| crystal | symmetry | system | theory | remark | result | measured |
|---|---|---|---|---|---|---|
| strontium hexaboride | Pm-3m | lanthanum replacing strontium, 1 in every 8 substituted | PBEsol+D3 | - | calculated occupied-unoccupied gap 0.000 eV | - |
| α-cristobalite germanium dioxide | - | (001) slab, 9.1 Å thick layer | PBE+D3(BJ) | - | surface formation energy 1.58 J m-2 | - |
| δ-tungsten mononitride | P-6m2 | (11-20) slab, 5.7 Å thick layer | PBEsol | doubtful: it includes the strain energy of another functional's geometry | surface formation energy 2.38 J m-2 | - |
| anti-CdCl2-type cesium oxide | - | (11-20) slab, 8.2 Å thick layer | SCAN | doubtful: it includes the strain energy of another functional's geometry | surface formation energy 0.22 J m-2 | - |
| Nb2CS2 | R-3m | sheet, 2 layers | vdW-DF-C09 | - | calculated energy gap 0.00 eV | bulk Nb2CS2 (MXene): band gap = 0 eV (a metal, no gap) |
| SnGeSi4 | P3m1 | (11-20) slab, H-terminated 6.1 Å slab | r2SCAN | - | nucleus-to-nucleus film thickness excluding hydrogen atoms 4.265 Å; closest contact distance among atoms other than hydrogen 2.343 Å | - |
| tungsten dioxide | - | slab model of the (100) surface, around 10 Å in thickness | r2SCAN | - | calculated energy gap 0.00 eV | - |
| magnesium metagermanate | C2/m | (100) slab, 21.3 Å thick layer | WC | - | IP 6.48 eV | - |
| Ba2ZrTiO6 | Fm-3m | - | PBE | - | calculated max. energy gap near EF 2.270 eV; calculated occupied-unoccupied gap 2.270 eV | Ba2ZrTiO6 (alloy, Pm-3m): band gap = 3.3 eV (diffuse reflectance) |
| SbAsN2 | - | two-dimensional structure | PBE | - | electron affinity (EA) 3.04 eV | - |
| PdFe3 | Fm-3m | - | MEAM (force field) | - | mean atomic volume 12.3 Å3/atom | PdFe3 (Pm-3m): volume = 13.91 Å³/atom (diffraction) |
| Cd2AsBr | R3m | sheet, 2 layers | LDA | doubtful | work function φ 4.83 eV | - |
| marcasite-type nickel diantimonide | - | (001) slab, 5.8 Å thick layer | PET-MAD-S 1.6 (machine-learned potential) | - | surface formation energy 0.99 J m-2 | - |
| ordered Hf0.5Ti0.5O2 | P21212 | - | PBE | doubtful: it includes the strain energy of another functional's geometry | heat of formation -3.26 eV atom⁻¹ | HfTiO4 (orthorhombic alpha-PbO2 type, disordered, Pbcn): formation enthalpy = -2034 kJ/mol (powder, 298 K, oxide-melt solution calorimetry with tabulated oxide enthalpies) |
| ordered Rb0.5K0.5H | R-3m | (11-20) slab, 6.2 Å thick layer | PBE | - | surface formation energy 0.28 J m-2 | - |
| Co3Zn2O8 | P63mc | - | r2SCAN | - | lattice parameter a 5.646 Å; lattice parameter c 9.232 Å | - |
| ordered Sc0.75In0.25N | P4/mmm | neutral nitrogen vacancy (next to 6 Sc), 32-atom cell, chemical potentials of the pure elements | PBE | doubtful: it includes the strain energy of another functional's geometry | E_form 3.63 eV | - |
| PtO2 | P63mc | sheet, 2 layers | LDA | - | IP 7.28 eV | - |
| MoNiSi | F-43m | (110) slab, 7.8 Å thick layer | BLYP | - | work function φ 4.07 eV | - |
| Hf4P2SeS3Cl2 | - | two-dimensional structure | PBEsol | doubtful | IP 5.30 eV | - |
| TiGe2O6 | C2 | (001) slab, 17.6 Å thick layer | PBE | - | electron affinity (EA) 4.22 eV | - |
| zinc-blende Si0.5Ge0.5 | - | - | GFN1-xTB (tight binding) | - | maximum zone-centre phonon frequency ω_max of the modelled cell 332.2 1/cm | - |
| ReAg2Cl6 | R-3 | two-dimensional structure, 2-layer slab | rev-vdW-DF2 | - | IP 6.34 eV | - |
| CrB-type calcium monosilicide | Cmcm | (100) slab, 9.0 Å thick layer | LDA | doubtful: it includes the strain energy of another functional's geometry | surface formation energy 1.18 J m-2 | - |